1. SnZnLi2O4 (space group #82): r²SCAN+rVV10 V/N 11.6 Å3/atom
2. ordered Hg0.5Cd0.5O (space group #166): r²SCAN+rVV10 V/N 16.1 Å3/atom [measured: Hg0.5Cd0.5O (C2/m): volume = 15.04 Å³/atom (diffraction)]
3. LuBa2LiSi2 (space group #26): r²SCAN+rVV10 V/N 29.2 Å3/atom
4. Ti3As2S6 (space group #166): r²SCAN+rVV10 V/N 19.9 Å3/atom
5. A-type samarium sesquioxide: r2SCAN V/N 14.7 Å3/atom [measured: Sm2O3 (C2/m): volume = 14.97 Å³/atom (diffraction)]
6. Th2BaAs3 (space group #164): r2SCAN V/N 30.2 Å3/atom
7. WOSe2 (space group #127): r²SCAN+rVV10 V/N 19.7 Å3/atom
8. Os3B4 (space group #194): r2SCAN V/N 9.8 Å3/atom
9. ZnCs3H5 (space group #140): r2SCAN V/N 23.1 Å3/atom
10. AlOCl (space group Pmmn): HSE06+D3 V/N 14.4 Å3/atom [measured: volume = 16.71 Å³/atom (diffraction)]
11. Ca2SnSe4 (space group Fd-3m): r2SCAN V/N 28.9 Å3/atom
12. InHf2N (space group #194): r2SCAN V/N 16.7 Å3/atom